Computed values

Al₅P₃AsSb (No. 160), on the lattice of Ga5P3AsSb
functional: hybrid DFT (HSE06)
calculated energy gap: 0.70 eV

ScSbS3 (R3c)
functional: r2SCAN+D3(BJ)-ATM
calculated energy gap: 1.74 eV

K₅AgO₂S (No. 123)
functional: SCAN+rVV10
calculated energy gap: 1.83 eV

SiGe₇ (No. 25)
functional: hybrid DFT (HSE06)
calculated energy gap: 0.80 eV

AlB2-type chromium diboride, +0.75% shear strain between [1-100] and [11-20]
functional: HISS
calculated energy gap: 0.00 eV
experiment: unstrained CrB2 (P6/mmm): band gap = 0 eV (a metal, no gap)

MgHf3N4 (Pm-3m)
functional: rSCAN
calculated energy gap: 0.00 eV

Rb₂TeO₂F₄ (No. 87), -2.4% uniaxial strain along [001], other dimensions held
functional: hybrid DFT (HSE06)
calculated energy gap: 5.33 eV

Zn₂GaAl (No. 12)
functional: HISS
calculated energy gap: 0.00 eV

CuRhAl₂ (No. 123)
functional: WC
calculated energy gap: 0.00 eV

LiHfPtIn (No. 216)
functional: DD-RSH-CAM
calculated energy gap: 1.16 eV

ZrRhCo₄ (No. 216)
functional: OFR2
calculated energy gap: 0.00 eV

GaAl₃SeTe₅ (No. 6), on the lattice of GaSb3SeTe5
functional: MN12-SX
calculated energy gap: 0.81 eV

ZrMoN (No. 31)
functional: hybrid DFT (HSE06)
calculated energy gap: 0.00 eV

Zr₃C₂S (No. 194)
functional: DFT (PBEsol)
calculated energy gap: 0.00 eV

YWN3 (R3c), -3% uniaxial strain along [11-20]
functional: DFT (r2SCAN)
calculated energy gap: 1.63 eV

InGa₃Sb₄ (No. 160)
functional: LAK
calculated energy gap: 0.20 eV
experiment: Ga0.75In0.25Sb (alloy, F-43m): band gap = 0.5 eV (polycrystal, 300 K, electrical and optical)

Sn5S2Te3 (C2/m), on the lattice of Ge5S2Te3
functional: DFT-LDA
calculated energy gap: 0.00 eV

ScGaAl₂N₄ (No. 65)
functional: WC
calculated energy gap: 2.06 eV

TiNbMoGe (No. 99)
functional: DFT (PBEsol)
calculated energy gap: 0.00 eV

Ga2AlInP4 (Amm2)
functional: DFT (PBEsol)
calculated energy gap: 1.05 eV

Ir₂CuAl (No. 99)
functional: r2SCAN+rVV10
calculated energy gap: 0.00 eV

RbLiHgF₆ (No. 149)
functional: MS2
calculated energy gap: 0.00 eV

Ag3CuIn2 (Pm)
functional: HISS
calculated energy gap: 0.00 eV

TaB (tantalum monoboride) (No. 63), -0.75% uniaxial strain along [001]
functional: DFT (PBEsol)
calculated energy gap: 0.00 eV
experiment: unstrained TaB (Cmcm): band gap = 0 eV (a metal, no gap)